DFT results

Q: What does PBEsol give for Mg2Si (Fm-3m)?
A: The V/N is 21.1 A^3/atom.
In the lab, it shows a volume of 21.34 Å³/atom (diffraction).

Task: estimate the GAM result for Zr2GaN (Cm).
Answer: V/N 16.4 A^3/atom

Q: What does PBEsol give for orthorhombic MgSiN2 (Pna21) (-2.4% uniaxial strain along [100])?
A: The V/N is 10.5 A^3/atom.

Q: What does PBEsol give for ZrTiPt2Si2 (P-4m2) ((100) in-plane biaxial strain of -0.8%)?
A: The V/N is 17.5 A^3/atom.

Task: estimate the HSE06 result for ZrAg5Sb (P4/mmm).
Answer: V/N 20.9 A^3/atom

Task: estimate the PBEsol result for hcp Au (P6_3/mmc) (initial structure: hcp).
Answer: V/N 17.0 A^3/atom
In the lab, it shows a volume of 17.77 Å³/atom (diffraction).

Task: estimate the r2SCAN+SOC result for Al5P3Sb2 (R3m).
Answer: V/N 23.9 A^3/atom

Q: What does PET-OMAD-S (machine-learned potential) give for In5As4Sb (Imm2)?
A: The V/N is 29.4 A^3/atom.

Task: estimate the mBEEF result for chalcopyrite CuAlTe2.
Answer: V/N 27.2 A^3/atom

Task: estimate the LDA result for Tl2SCl4IBr (I4mm).
Answer: V/N 25.3 A^3/atom

Q: What does HISS give for NiZn2Al6 (P-62m)?
A: The V/N is 15.1 A^3/atom.

Task: estimate the r2SCANh result for MgHgGe2As4 (I-4) (under uniaxial strain of -1.2% in the [001] direction).
Answer: V/N 24.7 A^3/atom